Compound	Symmetry	Case	Functional	Remark	Result	observed
Cd₄ZnS₄Te(100) slab	I4̄m2, tetragonal	d_slab = 4.1 Å	LDA	-	ionization energy 5.33 eV	-
Mg₆AuZn	I4/mmm, tetragonal	-	HSE06	-	density of states within about 0.2 eV of the Fermi energy 0.291 states/eV per atom	-
ordered PtGe₀.₅Si₀.₅	Pmc2₁, orthorhombic	neutral Vac(Pt) defect (site 1 of 4), 32-atom simulation cell, with respect to the elemental phases	r²SCAN	-	formation energy 1.41 eV	-
Sc₅MoN₆(010) slab	C2/m, monoclinic	d_slab = 9.3 Å	HSE12s	-	E_vac − E_F 2.36 eV	-
CsAlSe₂(100) slab	C2/c, monoclinic	d_slab = 10.6 Å	HSE06	-	ionization energy 5.29 eV	-
RbPS₃(110) slab	Immm, orthorhombic	d_slab = 5.4 Å	r²SCAN+D3(BJ)	-	electron affinity 3.04 eV	-
Y₂Pd₄Sn(101̄1) slab	R3̄m, rhombohedral	d_slab = 7.7 Å	WC	-	density of states within about 0.2 eV of the Fermi energy 0.570 states/eV per atom	-
Zr₃O(101̄0) slab	R3̄c, rhombohedral	d_slab = 8.1 Å	vdW-DF-cx	-	density of states within about 0.2 eV of the Fermi energy 0.790 states/eV per atom	-
ScHfZr₂N	P2/m, monoclinic	Ti(Zr) defect, 1-in-12 replacement	r²SCAN+SOC	-	density of states within about 0.4 eV of the Fermi energy 0.844 states/eV per atom	-
La₅TlSe₄	I4/m, tetragonal	-	PET-MAD-S 1.6 (machine-learned potential)	-	volume per atom 29.5 Å3/atom	-
Pd₃Nb₆S₁₆Br₂	Cm, monoclinic	near configuration	HISS	-	density of states within about 0.4 eV of the Fermi energy 0.162 states/eV per atom	-
V₃FeN	Cmcm, orthorhombic	-	r²SCAN	-	volume per atom 10.9 Å3/atom	-
ZrNb₃C₄	R3̄m, rhombohedral	-	r²SCAN	-	a 3.206 angstrom; c-axis lattice parameter 31.43 angstrom	-
LaNiO₃	R3̄c, rhombohedral	-	r²SCAN	-	volume per atom 11.3 Å3/atom	volume = 11.30 Å³/atom (diffraction)
A15 Nb₃Ge	-	Au(Ge) defect, 1-in-8 replacement	GGA-PBEsol	-	density of states within about 0.4 eV of the Fermi energy 1.055 states/eV per atom	-
ordered Ge₁.₅Si₅.₅C	P1, triclinic	neutral Vac(Si) defect (site 9 of 11), 32-atom simulation cell, with respect to the elemental phases	r²SCAN	-	formation energy 1.80 eV	-
Fe₃Al₂Ge	P6₃/mmc, hexagonal	-	HSEsol	-	density of states within about 0.4 eV of the Fermi energy 0.359 states/eV per atom; spin polarization P close to the Fermi level -36.48 %; highest spin moment of any atom 2.542 Bohr magnetons	-
Nb3Ni5Sb5	C2	(100) surface, 9.2 Å film	HISS+SOC	-	theoretical band gap E_g 0.00 eV	-
NbW₂MoS₈	Pmm2, orthorhombic	Fe(W) defect (site 2 of 2), 1-in-4 replacement	rev-vdW-DF2	-	density of states within about 0.4 eV of the Fermi energy 0.402 states/eV per atom; spin polarization P close to the Fermi level 24.22 %; net magnetic moment of the simulation cell (spin only) 1.555 Bohr magnetons; highest spin moment of any atom 1.365 Bohr magnetons	-
ZrNbSn(001) slab	I4/mmm, tetragonal	d_slab = 15.4 Å	r²SCAN	-	average nearest-neighbor distance ⟨d_NN⟩ 2.874 angstrom; film thickness (nucleus to nucleus) 12.43 angstrom; closest atom–atom distance 2.860 angstrom	-
Ac2SiBr2	P-3m1	sheet, 2 layers	r²SCAN+D3(BJ)-ATM	-	theoretical minimum direct energy gap 0.695 eV	-
gamma-H₄NI	-	ultrathin sheet, number of layers: 1	HSE06+D3	-	electron affinity 2.00 eV	-
Nb2Ni3Al	P63/mmc	-	GGA-PBEsol	-	volume per atom 13.1 Å3/atom	-
Ti₂Co₄Al₃	P3̄m1, trigonal	neutral Vac(Co) defect (14-fold site), 36-atom simulation cell, with respect to the elemental phases	r²SCAN	doubtful: the cell's symmetry or starting geometry may have kept it from a lower structure	formation energy 2.06 eV	-